Computed values

rock-salt BaO (No. 225) | PBE | lattice constant a: 5.572 Å; vs experiment: a = 5.53 Å (rock salt)
pyrite-type CuS2, P dopant on a S site, 1/16 substitution | PBEsol | substitution energy: 0.29 eV
AgInSe2 (No. 129) | PBE | density of states within about 0.4 eV of the Fermi level: 0.297 states/eV per atom
rutile SnO2 (P42/mnm), In substituting for Sn, under +3% of biaxial strain in the (001) plane, 1 in 8 | WC | computed widest gap near the Fermi level: 0.423 eV | computed gap between filled and empty levels: 0.000 eV; vs experiment: undoped SnO2 (P42/mnm): band gap 3.6 eV (300 K, optical)
SnGe4SeTe4 (No. 8), neutral antisite Se on the Ge sublattice (site 3 of 4), 30-atom supercell, referenced to the pure elements | TPSS (remark: doubtful: it includes the strain energy of another functional's geometry) | defect formation energy: 1.13 eV
Ga5AlN6 (Cm) | HSE06@PBE | computed widest gap near the Fermi level: 3.282 eV | computed gap between filled and empty levels: 3.282 eV
Pb2SSe (No. 129) | LDA (remark: doubtful: it includes the strain energy of another functional's geometry) | energy of formation: -0.54 eV/atom
Rh3Se8 (No. 148) | PET-OMAD-S (machine-learned potential) | volume: 19.0 Å³/atom; vs experiment: volume 19.54 Å³/atom (diffraction)
zinc-blende GeC (F-43m) | r2SCAN | bulk modulus: 195 GPa
VSeO4 (P21/c), neutral Se vacancy, 48-atom cell | r2SCAN | net spin moment of the cell: 4 μB | largest spin moment on one atom: 0.700 μB
BaPbV2Se6 (No. 187) | PET-OMat-S (machine-learned potential) | volume: 24.8 Å³/atom
Co2Cu(100) surface (No. 12), 9.0 Å slab | PBEsol | net moment: 1.11 μB/atom
TaNbCo4 (No. 164), Zr dopant on a Ta site, dopant: Zr, 25% | PBE | lattice constant a: 4.784 Å | lattice constant c: 7.763 Å | mean distance from the doped site to its 16 nearest neighbours: 2.850 Å | change in volume per atom: 1.148 %
L11 CuNi (R-3m), (11-20) surface, 8.7 Å film | PBE (remark: doubtful: it includes the strain energy of another functional's geometry) | surface energy: 1.97 J/m2
Cd5S4Se(11-20) surface (No. 160), 8.3 Å slab | r2SCAN | electron affinity: 4.18 eV
Ti2N2ClBr (No. 25), Te dopant on a Br site, 1/4 substitution | r2SCAN (remark: doubtful) | net spin moment of the cell: 1 μB
2H-WS2, two-dimensional crystal, 1-layer | PBE0@PBE | computed band gap: 3.06 eV; vs experiment: WS2 (P63/mmc): band gap 2.38 eV (nanostructure, 1 layer, 300 K, scanning tunnelling spectroscopy)
CoFe, slab model of the (010) surface, approx. thickness: 10 Å, orientation: {110} (parent cubic basis), substitution: Ti for outermost Fe | LDA | density of states within about 0.2 eV of the Fermi level: 1.136 states/eV per atom | spin polarisation near the Fermi level: -37.19 % | largest spin moment on one atom: 2.556 μB
ScAu3 (No. 194) | PBEsol | density of states within about 0.2 eV of the Fermi level: 0.519 states/eV per atom
beta-Co(111) surface, 4.0 Å slab | LDA (VWN) | net moment: 1.64 μB/atom
Sc4AlN5 (No. 12), neutral N vacancy defect (next to 1 Al and 5 Sc), 30-atom supercell, referenced to the pure elements | PET-OMat-S (machine-learned potential) | defect formation energy: 3.48 eV
W4GeSi7 (Amm2) | r2SCAN | density of states within about 0.4 eV of the Fermi level: 0.111 states/eV per atom
YScO3(11-20) surface (No. 161), 11.1 Å slab | PBEsol | ionization energy: 5.92 eV
GeSiO4 (No. 109) | PBE0@PBE | computed smallest direct gap: 5.761 eV